DFT results

* AgTi in Fd-3m: r2SCAN energy of formation 0.23 eV per atom [expt.: AgTi (P4/nmm): formation enthalpy = -3.199 kJ/mol (powder, direct synthesis calorimetry)]
* Cd2InSbO6 in R3: r2SCAN energy of formation -1.60 eV per atom
* BaBiHgK in F-43m: PET-MAD-S 1.6 (machine-learned potential) energy of formation -0.76 eV per atom
* P2SiZr6 in P-62m: PBEsol energy of formation -1.03 eV per atom
* Cu2LaNi2Ti in P-3m1: HSE06 (remark: doubtful: it includes the strain energy of another functional's geometry) energy of formation -0.15 eV per atom
* K2BaPtO4 in I-4m2: MACE-MPA-0 (machine-learned potential) energy of formation -1.58 eV per atom
* Al5Fe2TaTi in Cm: PBEsol energy of formation -0.22 eV per atom
* AsSb2Se2 in C2/m: SOGGA (remark: doubtful: it includes the strain energy of another functional's geometry) energy of formation -0.14 eV per atom
* C2HfN5Nb6 in Imm2: SevenNet-0 (machine-learned potential) energy of formation -0.95 eV per atom
* Al6CoCu2Ir in P-3m1, P-3m1 order with 33% unlike pairs: PBEsol energy of formation -0.49 eV per atom
* AuAg2 in Immm: RPA@r²SCAN (remark: doubtful: it includes the strain energy of another functional's geometry) energy of formation -0.05 eV per atom
* Ir2NiTi in I-4m2: LDA (remark: doubtful: it includes the strain energy of another functional's geometry) energy of formation -0.51 eV per atom